Simulation summary

* Cs2Al7Sb5 (space group P-4m2): HSE06 computed band-gap energy 0.00 eV
* Ba2LaAs2Br (space group P-3m1): HSE06 computed band-gap energy 1.13 eV
* ScGaTi2TaSbO12 (space group Cm): r2SCAN computed band-gap energy 2.67 eV
* MgGaAlSiN4 (space group I-4): r2SCAN computed band-gap energy 3.81 eV
* Zn3CoTe4 (space group P-43m): r²SCAN+rVV10 computed band-gap energy 1.08 eV
* AcSbSe3 (space group P2_1/c): r²SCANh computed band-gap energy 2.18 eV
* Sc3HgN (space group Pm-3m): r2SCAN computed band-gap energy 0.00 eV
* Bi5Sb3C6H12Te10Cl4 (space group P1): HSE06 computed band-gap energy 1.01 eV
* MnGaSi (space group I4/mmm): r2SCAN computed band-gap energy 0.00 eV
* HgGaAlGeAs4 (space group P222): HSE06 (remark: without spin-orbit coupling) computed band-gap energy 0.11 eV
* ZnSiAs2 (space group I2_12_12_1): HSE06 computed band-gap energy 1.62 eV [measured: ZnSiAs2 (I-42d): band gap = 1.7 eV]
* NaCa2SbO (space group P4/mmm): G0W0 with spin-orbit coupling computed band-gap energy 1.78 eV